{"compound": "Zr2PdAl2", "space_group": "P4/mbm", "method": "N12", "mean atomic volume [A^3/atom]": 18}
{"compound": "Pb2Zn2S3Te", "space_group": "R3m", "method": "DFT-r2SCAN", "mean atomic volume [A^3/atom]": 28}
{"compound": "Cd4Zn2SSe5", "space_group": "P3m1", "method": "DFT-HSE06", "theoretical band gap [eV]": 1.7}
{"compound": "Au3Cu5", "space_group": "Cmmm", "method": "DFT-r2SCAN", "density of states within about 0.4 eV of the Fermi energy [states/eV per atom]": 0.276}
{"compound": "Sr2NBr", "space_group": "R3m", "system": "on the lattice of Ca2NBr", "method": "DFT-HSE06", "theoretical band gap [eV]": 2.8}
{"compound": "ordered LaZn0.5Hg2.5Si", "space_group": "Amm2", "method": "DFT-PBEsol", "theoretical band gap [eV]": 0.0}
{"compound": "Zr2Co2NiPd", "space_group": "C2/m", "method": "optB86b-vdW", "remark": "doubtful: it includes the strain energy of another functional's geometry", "E_f [eV per atom]": -0.4}
{"compound": "Co2IrSi3", "space_group": "P4/mmm", "system": "on the lattice of Ru2IrSi3", "method": "BLYP", "theoretical band gap [eV]": 0.0}
{"compound": "Rb2ZrClI2Br3", "space_group": "Fmm2", "method": "DFT-PBEsol", "mean atomic volume [A^3/atom]": 36}
{"compound": "CaRuRhAs2", "space_group": "I-4m2", "method": "DFT-HSE06", "remark": "without LO-TO splitting", "highest optical phonon frequency at Γ [cm-1]": 268}
{"compound": "Ag3PS4 (silver orthothiophosphate)", "space_group": "P-43m", "system": "+0.5% biaxial strain in the (111) plane", "method": "DFT-HSE06", "mean atomic volume [A^3/atom]": 22, "measured": "unstrained Ag3PS4 (Pmn21): volume 21.32 Å³/atom (diffraction)"}
{"compound": "Mg2Hg5S7", "space_group": "R3m", "system": "+4.5% shear strain between [0001] and [1-100]", "method": "DFT-r2SCAN", "lowest zone-centre optic mode frequency (negative when imaginary) [cm-1]": 14.93}
{"compound": "GaAl5P3As3", "space_group": "P3m1", "method": "DFT-PBEsol", "E_f [eV per atom]": -0.5}
{"compound": "Hg3SeTe2", "space_group": "P3m1", "method": "OFR2", "E_f [eV per atom]": -0.2}
{"compound": "Cd2AgAlTe4", "space_group": "I-42m", "method": "DFT-PBEsol", "remark": "doubtful", "εs": 12}
{"compound": "Sc4NSe3", "space_group": "Cmmm", "method": "DFT-PBEsol", "electrical resistivity at 300 K [uOhm cm]": 49}
{"compound": "YPt", "space_group": "Pm-3m", "method": "DFT-r2SCAN", "a-axis length [Å]": 3.482, "ρ_calc [g/cm3]": 11.17, "mean nearest-neighbor separation [Å]": 3.016}
{"compound": "La4C4S3O", "space_group": "Cm", "method": "DFT (LDA)", "orientationally averaged effective hole mass (harmonic average) [m₀]": 2.203}
{"compound": "SrAl2P2", "space_group": "P63/mmc", "method": "DFT-PBEsol", "arithmetic mean of the Voigt and Reuss shear moduli [GPa]": 44.93, "Young's modulus E in the Hill approximation [GPa]": 110.5, "C11 [GPa]": 131.9, "C12 [GPa]": 37.61, "C13 [GPa]": 35.63, "C33 [GPa]": 130.3}
{"compound": "ZrNbRuC", "space_group": "P63mc", "method": "r²SCAN+SOC", "E_f [eV per atom]": -0.5}
{"compound": "La2CoSn", "space_group": "R3m", "method": "r²SCAN+rVV10", "mean atomic volume [A^3/atom]": 25}
{"compound": "RbK2LaCl6", "space_group": "R3", "system": "+1.5% uniaxial strain along [0001]", "method": "DFT-r2SCAN", "εs": 5}
{"compound": "beta-elemental tin", "space_group": "I41/amd", "system": "+1.5% uniaxial strain along [100]", "method": "r²SCAN+rVV10", "mean atomic volume [A^3/atom]": 27, "measured": "unstrained Sn (I41/amd): volume 27.06 Å³/atom (298 K, diffraction)"}
{"compound": "CaTiV2O8", "space_group": "I-4m2", "method": "DFT-PBEsol", "theoretical smallest direct gap [eV]": 1.706}
{"compound": "W3Rh", "space_group": "Fm-3m", "method": "PET-OMat-S (machine-learned potential)", "mean atomic volume [A^3/atom]": 16}
{"compound": "ZnPbF6", "space_group": "R-3", "system": "+3% uniaxial strain along [1-100]", "method": "AM05", "remark": "without LO-TO splitting", "highest optical phonon frequency at Γ [cm-1]": 502}
{"compound": "BeInAlSe4", "space_group": "I-4", "method": "DFT-r2SCAN", "mean atomic volume [A^3/atom]": 24}
{"compound": "Ag2CdSiSe4", "space_group": "I-42m", "method": "rMS-RPBEl", "mean atomic volume [A^3/atom]": 26}
{"compound": "Rb2ThAu2S4", "space_group": "C2/m", "method": "DFT-r2SCAN", "remark": "doubtful", "orientationally averaged effective hole mass (harmonic average) [m₀]": 0.506}
{"compound": "CaGeF6", "space_group": "R-3", "method": "DFT-HSE06", "theoretical smallest direct gap [eV]": 8.836, "arithmetic mean of the Voigt and Reuss shear moduli [GPa]": 15.28, "Young's modulus E in the Hill approximation [GPa]": 30.01, "C11 [GPa]": 29.12, "C12 [GPa]": -12.89, "C13 [GPa]": 7.42}
{"compound": "alpha-nickel sulphide", "space_group": "P63/mmc", "method": "BLYP", "lowest zone-centre optic mode frequency (negative when imaginary) [cm-1]": 74.18}
{"compound": "BaSiO3 (barium metasilicate)", "space_group": "R-3m", "system": "-4.5% uniaxial strain along [1-100]", "method": "DFT-PBEsol", "remark": "without LO-TO splitting", "highest optical phonon frequency at Γ [cm-1]": 817}